First-principles data

[HSE06] Ga2Ag2Ir2TiHf [P-4m2]: DOS within ~0.2 eV of E_F = 0.512 states/eV per atom
[HSE06] Ta2Mo5 [I4/mmm]: DOS within ~0.2 eV of E_F = 0.417 states/eV per atom
[LDA] CoIrNb [P6_3/mmc]: DOS within ~0.2 eV of E_F = 0.776 states/eV per atom
[WC] GaGeSb [P-3m1]: DOS within ~0.2 eV of E_F = 0.079 states/eV per atom
[LDA] YAlGa [P-6m2] (remark: doubtful: it relaxed to a cell whose proportions differ from the given one's by over 8%): DOS within ~0.2 eV of E_F = 0.375 states/eV per atom, mean carrier speed at the Fermi energy = 6.195 10⁵ m/s, G_Hill = 62.13 GPa, Hill-averaged Young's modulus = 150.2 GPa, elastic tensor component C11 = 194.2 GPa, elastic tensor component C12 = 39.36 GPa
[LDA] Co2Ge2STe3 [R3m]: DOS within ~0.2 eV of E_F = 0.603 states/eV per atom
[r2SCAN] Al3PtWTi [Amm2], -2% uniaxial deformation along [010]: DOS within ~0.2 eV of E_F = 0.276 states/eV per atom, elastic strain energy = 2.674 meV atom⁻¹, applied uniaxial stress (σ > 0 for tension) = -2.928 GPa
[LDA] HfGa5 [Cmmm], on the lattice of HfAl5: DOS within ~0.2 eV of E_F = 0.455 states/eV per atom
[PBEsol] NiIr2ScB [P4/mmm]: DOS within ~0.2 eV of E_F = 0.186 states/eV per atom, G_Hill = 102.6 GPa, Hill-averaged Young's modulus = 268.2 GPa, elastic tensor component C11 = 478.2 GPa, elastic tensor component C12 = 151.5 GPa, elastic tensor component C13 = 117.1 GPa
[optB86b-vdW] InBiO2 [R-3m]: DOS within ~0.2 eV of E_F = 0.147 states/eV per atom
[rev-vdW-DF2] AlZrSc2C [P4/mmm]: DOS within ~0.2 eV of E_F = 0.398 states/eV per atom
[HISS] TlCo3Mn2 [Cmmm], with the lattice vectors of Mn2Co3Al: DOS within ~0.2 eV of E_F = 0.273 states/eV per atom, spin polarization around the Fermi energy = -17.13 %, max. atomic spin moment m_s = 4.156 μ_B
[r2SCAN+SOC] La2Y2PSbBi2 [P2/m], under biaxial strain of +1.2% in the (100) plane: DOS within ~0.2 eV of E_F = 0.145 states/eV per atom
[r2SCAN] full-Heusler AlFeCo2, under biaxial strain of -1% in the (001) plane: DOS within ~0.2 eV of E_F = 0.267 states/eV per atom, mean carrier speed at the Fermi energy = 6.253 10⁵ m/s, spin polarization around the Fermi energy = 40.06 %, max. atomic spin moment m_s = 2.939 μ_B, elastic strain energy = 2.016 meV atom⁻¹, avg. in-plane stress (+ = tension) = -3.018 GPa [measured: CoFe0.5Al0.5 (Pm-3m): ordered moment 2.68 μB (film, 10 nm, for Fe, 300 K, XMCD sum rules)]
[PBEsol] FeB-type titanium monosilicide [Pnma], +1.6% (100) biaxial strain, out-of-plane dimension fixed: DOS within ~0.2 eV of E_F = 0.312 states/eV per atom, elastic strain energy = 8.630 meV atom⁻¹, avg. in-plane stress (+ = tension) = 5.721 GPa
[r2SCAN] GaPd2AlSr [I-4m2], with the lattice vectors of SrMgPd2Ga: DOS within ~0.2 eV of E_F = 0.463 states/eV per atom, isotropically averaged Drude plasma energy = 5.898 eV, ħω_p,ab = 6.687 eV, direction-averaged ρλ = 11.49 10⁻¹⁶ Ω m², product of resistivity and electron mean free path in the ab plane = 8.985 10⁻¹⁶ Ω m²
[r2SCAN+rVV10] Co3Mn [Pm-3m]: DOS within ~0.2 eV of E_F = 0.760 states/eV per atom, mean carrier speed at the Fermi energy = 3.191 10⁵ m/s, spin polarization around the Fermi energy = -59.08 %, max. atomic spin moment m_s = 3.521 μ_B [measured: Co0.75Mn0.25 (alloy, Fm-3m): ordered moment 0.6 μB (for Co, average moment)]
[r2SCAN+SOC] Ag2MgSr3 [P4/mmm]: DOS within ~0.2 eV of E_F = 0.870 states/eV per atom
[PBEsol] CsCl-type GaCo, under biaxial strain of +3% in the (111) plane: DOS within ~0.2 eV of E_F = 0.749 states/eV per atom, mean carrier speed at the Fermi energy = 2.556 10⁵ m/s, elastic strain energy = 24.84 meV atom⁻¹, avg. in-plane stress (+ = tension) = 10.94 GPa
[PBEsol] MgGa2 [P6/mmm]: DOS within ~0.2 eV of E_F = 0.306 states/eV per atom, mean carrier speed at the Fermi energy = 12.96 10⁵ m/s, G_Hill = 11.66 GPa, Hill-averaged Young's modulus = 32.71 GPa, elastic tensor component C11 = 75.99 GPa, elastic tensor component C12 = 57.69 GPa
[rev-vdW-DF2] ZnAg3La4 [P4/mmm], at 2 gigapascals: DOS within ~0.2 eV of E_F = 1.028 states/eV per atom
[revTPSS] VCo [P21/m]: DOS within ~0.2 eV of E_F = 0.939 states/eV per atom, mean carrier speed at the Fermi energy = 2.903 10⁵ m/s
[r2SCAN] AuTi3 [P4/mmm], +2% (001) biaxial strain, out-of-plane dimension fixed: DOS within ~0.2 eV of E_F = 1.009 states/eV per atom, mean carrier speed at the Fermi energy = 2.082 10⁵ m/s, elastic strain energy = 11.58 meV atom⁻¹, avg. in-plane stress (+ = tension) = 5.190 GPa
[r2SCAN] V4GaAlN2 [P-6m2]: DOS within ~0.2 eV of E_F = 0.706 states/eV per atom
[HSE06] ScMgPt2Al [I-4m2]: DOS within ~0.2 eV of E_F = 0.416 states/eV per atom
[LAK] FeSi [Pm-3m], +2% biaxial strain in the (111) plane: DOS within ~0.2 eV of E_F = 0.183 states/eV per atom, elastic strain energy = 9.736 meV atom⁻¹, avg. in-plane stress (+ = tension) = 7.623 GPa
[LAK] SnHgCu2S2Te2 [Fmm2]: DOS within ~0.2 eV of E_F = 0.058 states/eV per atom
[r2SCAN+SOC] Al5Ru [P-3m1]: DOS within ~0.2 eV of E_F = 0.425 states/eV per atom
[r2SCAN] Cu2LiSi [Fm-3m], at 10 gigapascals: DOS within ~0.2 eV of E_F = 0.202 states/eV per atom, mean carrier speed at the Fermi energy = 11.37 10⁵ m/s
[SOGGA] Ru2CuAl3 [Cmmm], at 7.5 GPa: DOS within ~0.2 eV of E_F = 0.303 states/eV per atom
[r2SCAN-L] InAgSc2 [P4/mmm], at 1 gigapascals: DOS within ~0.2 eV of E_F = 0.851 states/eV per atom, mean carrier speed at the Fermi energy = 2.998 10⁵ m/s
[PBEsol] MgPt4AgSb [P4/mmm]: DOS within ~0.2 eV of E_F = 0.270 states/eV per atom, G_Hill = 59.82 GPa, Hill-averaged Young's modulus = 160.9 GPa, elastic tensor component C11 = 231.1 GPa, elastic tensor component C12 = 151.8 GPa, elastic tensor component C13 = 143.5 GPa